First-principles data

Task: estimate the WC result for orthorhombic Cd4S3Se (Pmm2, orthorhombic) (-0.8% biaxial strain in the (001) plane).
Answer: computed band gap Eg 0.65 eV

When CsBr (Pm-3m) is measured, the shear modulus is 8.81 GPa (CsCl structure, 300 K, Hill average of single-crystal constants, ultrasonic pulse), the Young's modulus is 22.7 GPa (polycrystal, 260 K, Hill average computed from single-crystal elastic constants), the C11 is 30.63 GPa (CsCl type, single crystal, 298 K), the C12 is 8.07 GPa (CsCl type, single crystal, 298 K), the C44 is 7.49 GPa and the Poisson's ratio is 0.262 (CsCl type, single crystal, 298 K, Hill average of single-crystal constants, ultrasonic pulse).
Q: What does PET-MAD-S 1.6 (machine-learned potential) give for CsCl-type caesium bromide (Pm-3m, cubic)?
A: The G_VRH is 9.86 GPa, the Young's modulus (Voigt–Reuss–Hill average) is 23.80 GPa, the second-order elastic constant C11 is 29.68 GPa, the second-order elastic constant C12 is 5.51 GPa, the second-order elastic constant C44 is 8.60 GPa and the Hill-averaged Poisson ratio is 0.208.

Task: estimate the DFT-PBE result for rhombohedral GaBAs2 (R3m, rhombohedral).
Answer: computed Eg^dir 0.147 eV

Task: estimate the DFT-r2SCAN result for orthorhombic Na2MnCoO3 (P212121, orthorhombic).
Answer: net magnetization 0.00 μB per atom

Q: What does DFT (LDA) give for BaPbRu2O6 (Imm2)?
A: The average DOS within approximately ±0.2 eV of the Fermi level is 0.676 states/eV per atom, the DOS spin polarization near EF is -2.31 % and the maximum local spin moment is 0.805 μ_B.

Q: What does MACE-MPA-0 (machine-learned potential) give for trigonal CSi3 (P3m1, trigonal) (+2.4% biaxial strain in the (0001) plane)?
A: The strain-induced change in total energy is 3.965 meV per atom and the average in-plane stress (σxx + σyy)/2 (tensile > 0) is 1.891 GPa.

Task: estimate the DFT-PBE result for orthorhombic W2MoO9 (Cmmm, orthorhombic) (-2.25% uniaxial strain along [010], other dimensions held).
Answer: computed band gap Eg 0.22 eV

Task: estimate the DFT-PBEsol result for cubic barium titanium oxide (started as Pmmm).
Answer: total energy with respect to the Pm-3m structure 0.00 meV per atom

Task: estimate the DFT-PBEsol result for orthorhombic SnSiO4 (Cmmm, orthorhombic) (+1% biaxial strain in the (010) plane).
Answer: lattice parameter along the a axis 6.342 angstrom, lattice parameter b 6.422 angstrom, c 2.987 angstrom, volumetric mass density 5.755 g/cm^3, average nearest-neighbor distance 1.856 angstrom and min. Sn–1NN distance 2.040 angstrom

Task: estimate the DFT-PBEsol result for orthorhombic Al2TeS (Fmmm, orthorhombic) (at 2 GPa).
Answer: average DOS within approximately ±0.2 eV of the Fermi level 0.131 states/eV per atom

Q: What does PET-OMAD-S (machine-learned potential) give for orthorhombic YSc6InN8 (Cmmm, orthorhombic) (+3% biaxial strain in the (001) plane)?
A: The strain-induced change in total energy is 26.96 meV per atom and the average in-plane stress (σxx + σyy)/2 (tensile > 0) is 11.81 GPa.

Measurements on BaSrTi2O6 (alloy, Pm-3m) find a smallest direct gap of 3.96 eV (film, optical transmittance).
Task: estimate the PBE0 result for tetragonal BST 50/50 (P4/mmm, tetragonal).
Answer: computed Eg^dir 4.225 eV